GdCuAl3 (I4mm): theory against experiment

Lattice constant c
- calculated, PBEsol: 10.56 Å
- experiment: 10.623 Å (single crystal, single-crystal X-ray diffraction)

Plasma energy
- calculated, r2SCAN: 4.31 eV
- experiment: 3.38 eV (in the basal plane, 295 K, Drude-Lorentz fit of reflectivity)

Lattice constant a
- calculated, PBEsol: 4.131 Å
- experiment: 4.141 Å (single crystal, single-crystal X-ray diffraction)